Calculated properties

SnZrS2Se2 (#156), Sn_{Se}⁰ (next to 3 Sn), 24-atom cell; LDA (VWN); theoretical highest occupied to lowest unoccupied eigenvalue gap: 0.000 eV
rock-salt yttrium monoarsenide, Te_{As}, 1 in 16; r²SCAN; lattice parameter a: 5.847 Å; doped-site bond distance d_avg, averaged over the 6 nearest neighbours: 3.039 Å; relative change in volume per atom: 1.133 %
VMoC2 (10-10) (#166), 5.2 Å film; vdW-DF-cx; electron work function: 4.30 eV
SnSSe (#12), two-dimensional (2D) nanosheet, 1 layer; LDA; theoretical E_gap: 0.78 eV [experiment: SnSSe (alloy, P-3m1): band gap 1.59 eV (nanostructure, diffuse reflectance)]